{"compound": "Pb2FeTaO6", "space_group": "P4/mmm, no. 123", "system": "lattice fixed to that of Ba2FeTaO6", "method": "hybrid DFT (HSE06)", "largest spin moment on one atom [μB]": 4.263, "expt.": "unstrained Pb2FeTaO6 (alloy, R3m): ordered moment = 3.08 μB (for Fe, 10 K, neutron powder diffraction)"}
{"compound": "Sr2HfMnO6", "space_group": "P4/mmm, no. 123", "system": "under uniaxial strain of -3% in the [001] direction", "method": "TPSS", "remark": "not the ground state", "largest spin moment on one atom [μB]": 2.458}
{"compound": "MgMnTe2", "space_group": "P-4m2", "system": "+1.2% uniaxial strain along [001]", "method": "DFT (r2SCAN)", "largest spin moment on one atom [μB]": 4.365}
{"compound": "KNiF3", "space_group": "I4/mcm, no. 140", "method": "DFT (r2SCAN)", "remark": "not the ground state", "largest spin moment on one atom [μB]": 1.744, "expt.": "KNiF3 (perovskite, Pm-3m): ordered moment = 1.9 μB (for Ni, neutron diffraction)"}